{"formula": "TiNb5CN5", "sg": "P3m1, trigonal", "case": "P = 8 GPa", "xc": "WC", "computed band gap [eV]": 0.00}
{"formula": "Ti3W3Al2C4", "sg": "P3m1, trigonal", "case": "at the lattice parameters of Zr3W3Al2C4", "xc": "PBEsol", "computed band gap [eV]": 0.00}
{"formula": "Pb3GeS4", "sg": "P4/mmm, tetragonal", "xc": "HSE06", "computed band gap [eV]": 0.69}
{"formula": "BaSrZr2O6", "sg": "Cmmm", "xc": "MS2", "computed band gap [eV]": 3.47}
{"formula": "Li2PbO3", "sg": "Cmc21, orthorhombic", "xc": "HSE06@PBE", "computed band gap [eV]": 2.52}
{"formula": "39R-SiC", "sg": "R3m", "case": "+4.5% biaxial strain in the (0001) plane, other dimensions held", "lab value": "unstrained SiC (phase not stated): band gap = 2.3 eV (298 K, one of two polymorphs)", "xc": "vdW-DF-cx", "computed band gap [eV]": 1.57}
{"formula": "Ba2TiVS6", "sg": "P-3m1, trigonal", "case": "+2% biaxial strain parallel to (0001)", "xc": "r2SCAN", "computed band gap [eV]": 0.00}
{"formula": "ordered MgSe0.25Te0.75", "sg": "P-4m2, tetragonal", "case": "-0.75% biaxial strain parallel to (100)", "xc": "revPBE", "computed band gap [eV]": 2.34}
{"formula": "Ge2SeTe", "sg": "R-3m", "xc": "HSE06@PBE", "computed band gap [eV]": 0.45}
{"formula": "RuNiGe2", "sg": "P4/mmm, tetragonal", "case": "biaxially strained by +3% in the (001) plane, cell otherwise fixed", "xc": "MS2", "computed band gap [eV]": 0.00}
{"formula": "chalcopyrite MgSiN2", "sg": "I-42d, tetragonal", "lab value": "MgSiN2 (wurtzite-type superstructure, orthorhombic, Pna21): band gap = 5.6 eV (powder, X-ray absorption and emission spectroscopy)", "xc": "PBEsol", "computed band gap [eV]": 3.36}
{"formula": "YAl3N4", "sg": "P-43m", "case": "at 4 GPa", "xc": "LDA", "computed band gap [eV]": 2.69}
{"formula": "cubic double perovskite Ba2BiSbO6", "case": "biaxially strained by +2.4% in the (001) plane, cell otherwise fixed", "xc": "HSE06@PBE", "computed band gap [eV]": 2.55}
{"formula": "Sb2Te3", "sg": "R-3m, rhombohedral", "case": "P = 2 GPa", "lab value": "Sb2Te3 (tetradymite, R-3m) at ambient pressure: band gap = 0.3 eV (298 K)", "xc": "PBE", "computed band gap [eV]": 0.00}
{"formula": "Nb3MoSe8", "sg": "Pmm2, orthorhombic", "xc": "r2SCAN", "computed band gap [eV]": 0.00}
{"formula": "Ga3P2As", "sg": "P3m1, trigonal", "xc": "HSE06@PBE", "computed band gap [eV]": 2.04}
{"formula": "WTiO4", "sg": "Cmmm, orthorhombic", "case": "uniaxial strain ∥ [001]: +1.2%", "xc": "PBE", "computed band gap [eV]": 0.00}
{"formula": "cubic perovskite LaAlO3", "lab value": "LaAlO3 (amorphous): band gap = 5.6 eV", "xc": "HSE06@PBE", "computed band gap [eV]": 5.17}
{"formula": "LaLuAl2O6", "sg": "R32", "case": "+1% uniaxial strain along [0001]", "xc": "PBE", "computed band gap [eV]": 5.10}
{"formula": "Al3Fe", "sg": "Pm-3m, cubic", "case": "-3.6% biaxial strain parallel to (110)", "xc": "rev-vdW-DF2", "remark": "doubtful", "computed band gap [eV]": 0.00}
{"formula": "InSb3Se2Te4", "sg": "Cm, monoclinic", "xc": "PBEsol", "computed band gap [eV]": 0.00}
{"formula": "InAl3N3As", "sg": "P3m1", "case": "on the lattice of InGa3N3As", "xc": "PBEsol", "computed band gap [eV]": 0.00}
{"formula": "Hf3V3C4", "sg": "P3m1, trigonal", "xc": "r²SCAN+rVV10", "computed band gap [eV]": 0.00}
{"formula": "VSnS4", "sg": "P3m1, trigonal", "case": "biaxially strained by -2.25% in the (0001) plane, cell otherwise fixed", "xc": "r2SCAN", "computed band gap [eV]": 0.00}
{"formula": "ordered Ga0.5Al0.5As", "sg": "P3m1, trigonal", "case": "at the lattice parameters of GaAlP2", "xc": "HSE06@PBE", "computed band gap [eV]": 1.89}
{"formula": "ordered In0.5Al1.5O3", "sg": "R3, rhombohedral", "case": "+0.75% biaxial strain parallel to (10-10)", "xc": "LDA", "computed band gap [eV]": 3.50}
{"formula": "Cu3TaTe4", "sg": "P-43m, cubic", "xc": "rSCAN", "computed band gap [eV]": 1.23}
{"formula": "Pb2TiSnO6", "sg": "Pmm2, orthorhombic", "case": "P = 2 GPa", "xc": "HSEsol", "computed band gap [eV]": 3.46}
{"formula": "K2SeBr6", "sg": "Fm-3m, cubic", "case": "uniaxial strain ∥ [110]: -0.5%", "xc": "r2SCAN", "computed band gap [eV]": 1.85}
{"formula": "Pb3ZrTi2O9", "sg": "Pm, monoclinic", "case": "uniaxial strain ∥ [001]: +1.6%", "xc": "LDA", "computed band gap [eV]": 1.97}
{"formula": "AlB2P3", "sg": "P3m1, trigonal", "xc": "LDA", "computed band gap [eV]": 0.00}
{"formula": "Pt3Pd3GeSi2", "sg": "Amm2, orthorhombic", "xc": "PBE", "computed band gap [eV]": 0.00}